* Zn3STe2 (P-3m1): PBE cell volume per atom 21.5 A^3/atom
* ordered AlSe0.75S0.25 (P3m1): PBE+D3(BJ) directional harmonic mean hole mass ⟨1/m_h*⟩⁻¹ 0.459 mₑ, polycrystalline shear modulus in the Voigt-Reuss-Hill approximation 18.95 GPa, Young's modulus E in the Hill approximation 47.35 GPa, second-order elastic constant C11 97.25 GPa, second-order elastic constant C12 26.42 GPa
* ZnFe2Al2O7 (C2/c): r²SCAN magnetic moment per atom 0.00 μ_B/atom
* wurtzite aluminum nitride, biaxially strained by +1.5% in the (0001) plane: r²SCAN (remark: without LO-TO splitting) highest-frequency Γ mode without LO–TO splitting 729 1/cm [measured: AlN (F-43m): highest zone-centre phonon 646 cm⁻¹ (film, infrared spectroscopic ellipsometry)]
* fcc calcium: PBE density 1.577 g/cm³, ⟨d_NN⟩ 3.908 Å, cell length a 5.527 Å, mean bond length between the Ca site and its 12 nearest neighbours 3.908 Å [measured: density 1550 kg/m³ (α fcc, 298 K), a = 5.582 Å (293 K)]
* CuAu-type copper indium diselenide: optB88-vdW softest optical mode frequency at q = 0 (negative if unstable) 50.15 1/cm
* Bi2FeAlO6 (Pmm2), biaxially strained by +1% in the (001) plane: LDA (remark: not the ground state; doubtful) directional harmonic mean hole mass ⟨1/m_h*⟩⁻¹ 2.944 mₑ
* Fe3CoNi (R3m): MACE-MPA-0 (machine-learned potential) second-order elastic constant C11 236.8 GPa, second-order elastic constant C12 109.1 GPa, second-order elastic constant C13 85.86 GPa, second-order elastic constant C33 281.0 GPa, second-order elastic constant C44 31.39 GPa
* ordered HgSe0.5S0.5 (P-4m2): TASK (remark: doubtful: the gap is so narrow that the bands may be crossed or inverted) theoretical band gap 0.12 eV
* zinc-blende cuprous iodide, biaxially strained by -1.5% in the (111) plane: PBEsol+D3 directional harmonic mean hole mass ⟨1/m_h*⟩⁻¹ 0.430 mₑ, E(ε) − E(0) 2.810 meV per atom, avg. in-plane stress (+ = tension) -1.140 GPa [measured: unstrained CuI (F-43m): hole mass 1.4 m_e (from emission band temperature shift, exciton-electron collision emission)]
* HfWV2Si4 (Pm): PET-OMat-S (machine-learned potential) softest optical mode frequency at q = 0 (negative if unstable) 116.6 1/cm
* stannic oxide (P4_2/nmc): GW (G₀W₀@PBE) theoretical band gap 1.49 eV [measured: SnO2 (tetragonal): band gap 3.6 eV (bulk value)]